DFT results

CdIn₃AsSe₄ in P3m1; r²SCAN+rVV10; G 16 GPa; Young's modulus of elasticity 42 GPa
copper metaborate CuB₂O₄; r²SCAN+U; calculated electronic band gap 2.06 eV; vs experiment: optical gap 4.0 eV (roughly, the edge of charge-transfer absorption, at an unstated temperature)
Ca₄FeAl₅Si₆O₂₄(OH)₂ in Pm; r²SCAN+U (remark: without LO-TO splitting); highest Γ-point phonon frequency 3511 1/cm
SrTi₂O₅ in Cmcm; DFT-r2SCAN; bulk elastic modulus 148 GPa